Computed values

Formula  Symmetry  Case  Theory  Remark  Result  observed
ZnBe3O4  I-42m  interstitial N  r2SCAN meta-GGA  -  binding energy (BE) of one additional N atom -5.56 eV; change in cell volume induced by one extra nitrogen atom 10.2 Å3; change in total magnetization of the cell upon insertion of one N atom 1 Bohr magnetons  -
trigonal ordered Mg0.5Zn0.5O  P3m1  -  HSE06 hybrid DFT  -  calculated Eg (direct) 3.53 eV; density 4.26 g/cm³; energy relative to the most stable decomposition products 42 meV/atom  Mg0.5Zn0.5O (alloy, P63mc): band gap 4.5 eV (film)
trigonal CMoV  P3m1  As at an interstitial site (As(i))  r2SCAN meta-GGA  with the framework broken  binding energy (BE) of one additional As atom -3.96 eV  -
orthorhombic La2O4Zn  Cmce  -  HSEsol  -  magnetic moment per atom 0.00 Bohr magnetons per atom  -
RbNaZnP2O7  P21/c  -  HSE06 hybrid DFT  -  calculated electronic band gap 6.27 eV  -
triclinic RbSb2Se4  P-1  -  HSE06 hybrid DFT  -  calculated Eg (direct) 1.98 eV; calculated band gap with SOC 1.57 eV  -
O4SiZn2 phase IV  -  -  r2SCANh  -  calculated electronic band gap 4.34 eV  O4SiZn2 (willemite, R-3): band gap 5.4 eV
rhombohedral HgPbPd3Se2  R-3m  -  r2SCAN meta-GGA  -  average volume per atom 20.9 Å³/atom  -
tetragonal Ni4PdPt3  P4/mmm  -  r2SCAN meta-GGA  -  magnetic moment per atom 0.64 Bohr magnetons per atom  -
tetragonal Dy5GeSe4  I4/m  -  r2SCAN+rVV10  88% if the elements aren't told apart  dominant facet family's share of the equilibrium crystal shape (ECS) area 53 %  -
monoclinic GeS4Sr2  P21/m  -  r2SCAN meta-GGA  -  magnetic moment per atom 0.00 Bohr magnetons per atom  -
monoclinic Ag2MgS3SeSi(010) slab  Cm  -  the study of adsorption in HSE06+D4 (starting from r2SCAN's structures)  -  E_ads of CO (HSE06+D4) -0.69 eV  -
hexagonal Ge3Th5(10-11) slab  P63/mcm  -  r2SCAN+rVV10  -  work function Φ 3.22 eV  -
tetragonal ordered ZnTe0.2S0.8  I-4m2  -  HSE06 hybrid DFT  -  calculated Eg (direct) 2.25 eV; calculated band gap with SOC 2.01 eV  -
monoclinic CuIn31S32Te16  Cm  -  r2SCAN+rVV10  the magnetic order is undecided  maximum magnetic moment on an individual atom 0.44 Bohr magnetons; volume magnetization μ0M 0.01 T; FM stabilisation energy against the most favourable competing order 0.0 meV per magnetic atom  -
hexagonal Te2ZnZr6(11-21) slab  P-62m  -  r2SCAN meta-GGA  -  surface energy 1.49 J/m2  -
Zn8PbGe3Si4P16  I-4  -  r2SCANh  -  calculated electronic band gap 1.66 eV  -
Zr2Ta2C3  C2/m  interstitial Ar  r2SCAN meta-GGA  -  binding energy (BE) of one additional Ar atom -8.05 eV; change in cell volume induced by one extra argon atom 18.0 Å3; change in total magnetization of the cell upon insertion of one Ar atom 0.00 Bohr magnetons  -
ilmenite-type CdO3Ti(0001) slab  -  -  band alignment (HSE06, as a correction to r2SCAN+rVV10)  about 1.0 eV less on a face of like energy  ΔEc relative to CdTe (HSE06, most stable surface) 2.18 eV  -
CaZn2Al2  I4/mmm  (110) surface  r2SCAN meta-GGA  -  work function Φ 3.91 eV  -
B33 NiZr(010) slab  Cmcm  -  r2SCAN meta-GGA  on (010), with the saddle 0.36 eV below the gas  r2SCAN E_act for surface dissociation of NH3 (gas-phase initial state) 0.00 eV  -
AgMg2InSe4  Cm  -  HSE06 hybrid DFT  -  calculated Eg (direct) 1.16 eV; calculated band gap with SOC 1.14 eV  -
orthorhombic CoO3Te  Pnma  -  r2SCAN meta-GGA  -  maximum magnetic moment on an individual atom 2.54 Bohr magnetons; volume magnetization μ0M 0.00 T; FM stabilisation energy against the most favourable competing order -17 meV per magnetic atom  -
tetragonal AgNd5Te4  I4/m  -  r2SCAN meta-GGA  -  average volume per atom 31.6 Å³/atom  -
monoclinic Ca2P3Pa  C2/m  -  HSE06 hybrid DFT  -  calculated electronic band gap 1.47 eV  -
CuRh2O4  I41/amd  (101) surface  RPBE  -  RPBE molecular adsorption energy of H2 -0.65 eV  -
orthorhombic CdO24Pb7Ti4Zr4(113) slab  Fmm2  -  r2SCAN meta-GGA  perhaps lowered by a distortion  surface energy 0.98 J/m2  -
Nb2O3  P6322  -  r2SCAN meta-GGA  -  density 6.40 g/cm³; cohesive energy (E_coh) 6.75 eV/atom  -
rhombohedral Bi2Te3  -  -  r2SCAN+D4  -  sliding energy barrier 2.36 meV/Å^2  -
KLaTe2  R-3m  (10-14) surface  band alignment in G0W0 (on r2SCAN's bands)  about 0.5 eV less on a face of like energy  E_vac − E_VBM at the G0W0 level 5.66 eV; E_vac − E_CBM (G0W0, most stable face) 2.99 eV  -
Sr2PtTiO6  I4/m  interstitial Na  r2SCAN, against HSE06's band edges  -  donor level below the CBM 0.32 eV; EA − EV 2.39 eV; deepest defect level measured from the nearest band edge 0.32 eV  -
monoclinic HfN5Ti5  C2/m  -  r2SCAN meta-GGA  -  density 6.84 g/cm³; energy relative to the most stable decomposition products 36 meV/atom; cohesive energy (E_coh) 6.69 eV/atom; electronic DOS g(EF) 0.50 per eV per atom  -